Q: What does r2SCAN+U+rVV10 give for KCu2TcCl8 (P-1)?
A: The cell volume per atom is 24.4 A^3/atom.

Task: estimate the r2SCAN meta-GGA result for Ce(IO₃)₂F₂ (Pna2₁, #33).
Answer: cell volume per atom 15.2 A^3/atom
In experiments on Ce(IO3)2F2 (Pna21), the volume is 14.69 Å³/atom (100 K, diffraction).

Q: What does r2SCAN+rVV10 give for LiTlCa2Cl6 (R3)?
A: The cell volume per atom is 26.6 A^3/atom.

Q: What does r2SCAN meta-GGA give for LaEu2PdPt2Pb3 (Amm2)?
A: The cell volume per atom is 24.6 A^3/atom.

Q: What does r2SCAN meta-GGA give for SrYMg₆ (Amm2, #38)?
A: The cell volume per atom is 27.2 A^3/atom.

Q: What does r2SCAN meta-GGA give for La₃PtCu (C2/m, #12)?
A: The cell volume per atom is 28.6 A^3/atom.

Task: estimate the r2SCAN meta-GGA result for Cd₃In (Pm3̄m, #221).
Answer: cell volume per atom 22.7 A^3/atom

Task: estimate the r2SCAN+rVV10 result for CsRb2AgS2 (Pnnm).
Answer: cell volume per atom 33.6 A^3/atom

Q: What does r2SCAN meta-GGA give for Sc₂Au (Pnma, #62)?
A: The cell volume per atom is 21.3 A^3/atom.

Q: What does r2SCAN+U+rVV10 give for WBr₂Cl₂ (C2/m, #12)?
A: The cell volume per atom is 26.9 A^3/atom.

Q: What does r2SCAN meta-GGA give for MgSc3S4 (I4/mmm)?
A: The cell volume per atom is 17.7 A^3/atom.

Task: estimate the r2SCAN meta-GGA result for Sr₂ZnRhO₆ (P2₁/c, #14).
Answer: cell volume per atom 12.2 A^3/atom

Q: What does r2SCAN+rVV10 give for Tl₃AgNp₂S₆ (C2/m, #12)?
A: The cell volume per atom is 25.5 A^3/atom.

Task: estimate the r2SCAN+rVV10 result for Na₄DyEr₃Se₈ (R3̄m, #166).
Answer: cell volume per atom 24.7 A^3/atom

Q: What does r2SCAN+rVV10 give for La₄ZrAs₅ (I4, #79)?
A: The cell volume per atom is 27.2 A^3/atom.

Q: What does r2SCAN+rVV10 give for RbKNaCl₃ (P2₁/m, #11)?
A: The cell volume per atom is 29.2 A^3/atom.